DFT-r2SCAN run on BaCoNiF6 (space group Cc) finished: largest spin moment on one atom = 2.770 μB
DFT-r2SCAN run on CuPt-ordered InP0.5As0.5, under biaxial strain of +3% in the (10-10) plane finished: energy relative to the unstrained cell = 17.17 meV/atom, mean in-plane stress, positive in tension = 3.252 GPa
DFT (LDA) run on HfTiNb2C2N2 (space group P3m1) finished: volume = 10.5 Å³ per atom
DFT-PBEsol run on SnSi7 (space group Amm2) (remark: doubtful: differences from other cells or methods may come from unequal k-meshes, smearings or other settings) finished: lowest optical phonon at the zone centre (negative if imaginary) = 54.35 cm⁻¹
DFT-r2SCAN run on CoNi3Si4 (space group R3), under biaxial strain of +1% in the (0001) plane finished: density of states within about 0.2 eV of the Fermi level = 0.264 states/eV per atom
DFT-r2SCAN run on ordered MnSe0.5Te0.5 (space group P2/m) finished: largest spin moment on one atom = 4.379 μB
DFT-PBE run on Nb2CO (space group P3m1) finished: elastic constant C13 = 149.2 GPa, elastic constant C33 = 408.4 GPa, elastic constant C44 = 48.87 GPa, Drude plasma energy (mean over directions) = 2.040 eV, Drude plasma energy (in the basal plane) = 2.218 eV, Drude plasma energy (along c) = 1.626 eV
r²SCAN+D3(BJ) run on ordered As2Se0.5S0.5 (space group Pc) (remark: doubtful) finished: density of states within about 0.4 eV of the Fermi level = 0.296 states/eV per atom
DFT-r2SCAN run on phoenicochroite (CrPb2O5), +1.6% uniaxial deformation along [100] finished: longest distance from Cr to its first shell of neighbours = 1.655 Å, mean transverse strain = -0.459 %
DFT-r2SCAN run on cubic BaTiO3 finished: volume = 12.8 Å³ per atom [expt.: volume 13.61 Å³/atom (diffraction)]
DFT (LDA) run on ordered Cd0.25Zn0.75O (space group Pm) (remark: doubtful: the gap is so narrow that the bands may be inverted) finished: mean electron effective mass = 0.06 electron masses
PET-OMat-S (machine-learned potential) run on WNb (space group Imma) finished: volume = 17.1 Å³ per atom